Calculations on SrPdO2 in P4/mmm, No. 123 (-1% biaxial strain in the (100) plane) with PBEsol yield a DOS within ~0.2 eV of EF of 0.506 states/eV per atom, a mean magnitude of the group velocity on the Fermi surface of 2.606 10⁵ m/s, an E(ε) − E(0) of 1.830 meV atom⁻¹ and a mean in-plane stress σ∥ (positive = tensile) of -2.203 GPa.
Calculations on shandite-type Ni3Sn2S2 (+1% biaxial strain in the (11-20) plane) with vdW-DF2 yield a DOS within ~0.2 eV of EF of 0.454 states/eV per atom, an E(ε) − E(0) of 0.768 meV atom⁻¹ and a mean in-plane stress σ∥ (positive = tensile) of 0.624 GPa.
With BLYP, we obtain for TiNiAl2 in I4/mmm, No. 139 (+1.5% uniaxial strain along [001]) a DOS within ~0.2 eV of EF of 1.006 states/eV per atom, a mean magnitude of the group velocity on the Fermi surface of 2.233 10⁵ m/s, a spin polarization near the Fermi level of 17.02 % and a largest single-site spin moment (m_max) of 0.891 Bohr magnetons.
With PBE, we obtain for Fe4Co3Ni in Pmm2, No. 25 (+2% biaxial strain in the (010) plane, other dimensions held) a DOS within ~0.2 eV of EF of 1.019 states/eV per atom, a spin polarization near the Fermi level of -69.33 % and a largest single-site spin moment (m_max) of 2.627 Bohr magnetons.
Calculations on Pt2RuIrSi4 in Pm, No. 6 (at 12 GPa) with LAK yield a DOS within ~0.2 eV of EF of 0.143 states/eV per atom, a spin polarization near the Fermi level of 16.90 % and a largest single-site spin moment (m_max) of 0.288 Bohr magnetons.
With optB88-vdW, we obtain for W3MoC4 in Imm2, No. 44 a DOS within ~0.2 eV of EF of 0.158 states/eV per atom.
Calculations on TiSi in Cmmm, No. 65 (-1.5% biaxial strain in the (001) plane) with LDA yield a DOS within ~0.2 eV of EF of 0.533 states/eV per atom, an E(ε) − E(0) of 4.729 meV atom⁻¹ and a mean in-plane stress σ∥ (positive = tensile) of -3.505 GPa.
With PBEsol, we obtain for Re3Co3Pt2 in P-6m2, No. 187 (+2.25% shear strain between [11-20] and [0001]) a DOS within ~0.2 eV of EF of 0.974 states/eV per atom, a spin polarization near the Fermi level of -22.43 %, a largest single-site spin moment (m_max) of 0.848 Bohr magnetons, an E(ε) − E(0) of 2.649 meV atom⁻¹ and a τ_shear of 2.861 GPa.
With r²SCAN+SOC, we obtain for Na2CdPb in F-43m a DOS within ~0.2 eV of EF of 0.116 states/eV per atom.
With PBE, we obtain for ZnWO3 in R-3c, No. 167 (+1.5% uniaxial strain along [11-20]) a DOS within ~0.2 eV of EF of 0.406 states/eV per atom.
With PBE+D3(BJ), we obtain for VSn2S3Se3 in P3m1 (-3.6% uniaxial strain along [1-100], other dimensions held) a DOS within ~0.2 eV of EF of 0.210 states/eV per atom, a spin polarization near the Fermi level of 66.23 %, a largest single-site spin moment (m_max) of 1.197 Bohr magnetons, an E(ε) − E(0) of 11.29 meV atom⁻¹ and a uniaxial stress σ (positive in tension) of -4.680 GPa.
With r²SCAN+rVV10, we obtain for Pt3PdGe2Si2 in Pm, No. 6 (+1% biaxial strain in the (001) plane) a DOS within ~0.2 eV of EF of 0.227 states/eV per atom.
Calculations on Au in Fm-3m with PBEsol yield a DOS within ~0.2 eV of EF of 0.284 states/eV per atom, a mean magnitude of the group velocity on the Fermi surface of 13.36 10⁵ m/s and a Tm of 1064 K. When it is measured, the melting point is 1063 °C (bulk).
Calculations on a sheet of NbWS2Se2 (-0.8% biaxial strain in its plane) with GFN1-xTB (tight binding) yield a DOS within ~0.2 eV of EF of 0.726 states/eV per atom, an E(ε) − E(0) of 0.915 meV atom⁻¹ and an avg. in-plane σ2D (tension > 0) of -0.768 N/m.
Calculations on Heusler VMn2Al with PBEsol (remark: doubtful) yield a DOS within ~0.2 eV of EF of 0.717 states/eV per atom, a mean magnitude of the group velocity on the Fermi surface of 2.245 10⁵ m/s, a spin polarization near the Fermi level of -90.61 % and a largest single-site spin moment (m_max) of 1.287 Bohr magnetons. In the lab, it shows an ordered moment of 1.5 μB (L21, for Mn, 298 K, neutron powder diffraction).
Calculations on tetragonal CrB with PBE yield a DOS within ~0.2 eV of EF of 0.514 states/eV per atom.
Calculations on TaWS3Se in P3m1, No. 156 (+0.5% biaxial strain in the (0001) plane) with PBE+D3(BJ) yield a DOS within ~0.2 eV of EF of 0.408 states/eV per atom, an E(ε) − E(0) of 0.724 meV atom⁻¹ and a mean in-plane stress σ∥ (positive = tensile) of 1.323 GPa.
With SCAN, we obtain for Pt6Ge2Si in P-6, No. 174 a DOS within ~0.2 eV of EF of 0.183 states/eV per atom.
Calculations on SnMoS2Se2 in P3m1, No. 156 with rev-vdW-DF2 (remark: doubtful) yield a DOS within ~0.2 eV of EF of 0.223 states/eV per atom.
Calculations on W3Re in Immm, No. 71 with LDA yield a DOS within ~0.2 eV of EF of 0.654 states/eV per atom and a mean magnitude of the group velocity on the Fermi surface of 6.256 10⁵ m/s.
Calculations on Ta2CrSi6 in C222, No. 21 with WC yield a DOS within ~0.2 eV of EF of 0.400 states/eV per atom.
Calculations on PtNiCu6 in P4/mmm, No. 123 (+4.5% biaxial strain in the (001) plane, other dimensions held) with PBEsol yield a DOS within ~0.2 eV of EF of 0.503 states/eV per atom, an E(ε) − E(0) of 50.70 meV atom⁻¹ and a mean in-plane stress σ∥ (positive = tensile) of 13.82 GPa.
With PBEsol, we obtain for Au3Ag3Sn2 in Pm, No. 6 (+3% shear strain between [001] and [010]) (remark: doubtful) a DOS within ~0.2 eV of EF of 0.311 states/eV per atom.
Calculations on HfMoN2 in P-3m1, No. 164 with r2SCAN (remark: doubtful) yield a DOS within ~0.2 eV of EF of 0.241 states/eV per atom.
With LDA, we obtain for PtGeNi2Si4 in Pm, No. 6 (on the lattice of PtPdNi2Si4) a DOS within ~0.2 eV of EF of 0.426 states/eV per atom.
Calculations on Hf2Nb2CN3 in Pm (+1.5% biaxial strain in the (001) plane) with PBEsol yield a DOS within ~0.2 eV of EF of 0.319 states/eV per atom, an E(ε) − E(0) of 7.949 meV atom⁻¹ and a mean in-plane stress σ∥ (positive = tensile) of 7.680 GPa.
Calculations on zinc-blende SnGe with PBE (remark: doubtful) yield a DOS within ~0.2 eV of EF of 0.058 states/eV per atom.
Calculations on Al2AsN in Cm, No. 8 (+1% biaxial strain in the (010) plane, other dimensions held) with revTPSS yield a DOS within ~0.2 eV of EF of 0.044 states/eV per atom.
Calculations on tetragonal Fe2B in I4/mcm with PBE yield a DOS within ~0.2 eV of EF of 0.754 states/eV per atom, a spin polarization near the Fermi level of -19.58 % and a largest single-site spin moment (m_max) of 1.873 Bohr magnetons. When Fe2B (I4/mcm) is measured, the ordered moment is 1.9 μB (tetragonal CuAl2-type, for Fe).
With PBE, we obtain for LiZn3B in P6/mmm, No. 191 (at 6 GPa) (remark: doubtful) a DOS within ~0.2 eV of EF of 0.237 states/eV per atom.
Calculations on ZrTiPb2 in Pmma, No. 51 with PBE yield a DOS within ~0.2 eV of EF of 0.508 states/eV per atom.
With r2SCAN, we obtain for Ti2V2Si3Pd in Pm (+1% uniaxial strain along [001]) a DOS within ~0.2 eV of EF of 0.681 states/eV per atom, an E(ε) − E(0) of 0.556 meV atom⁻¹ and a uniaxial stress σ (positive in tension) of 1.335 GPa.